When Sc$_3$As$_2$ in R-3m, rhombohedral is calculated with PET-OMAD-S (machine-learned potential) (remark: without LO-TO splitting), the highest zone-center phonon frequency is 344 cm⁻¹. When Cr$_2$CP$_2$ in R-3m, rhombohedral is calculated with HSE06+D3(BJ) (remark: without LO-TO splitting), the highest zone-center phonon frequency is 729 cm⁻¹. When indium vanadate in Cmcm, orthorhombic (shear strain of +2.25% between the [010] and [001] directions) is calculated with BLYP (remark: without LO-TO splitting), the highest zone-center phonon frequency is 893 cm⁻¹. When unstrained InVO4 (Cmcm) is measured, the highest zone-centre phonon is 918 cm⁻¹ (Raman). We ran DFT (r2SCAN) on cesium hexafluoroaurate in R-3m, rhombohedral (-0.5% (0001) biaxial strain) (remark: without LO-TO splitting) and found that its highest zone-center phonon frequency is 628 cm⁻¹. When unstrained CsAuF6 (R-3) is measured, the highest zone-centre phonon is 640 cm⁻¹ (powder, infrared absorption).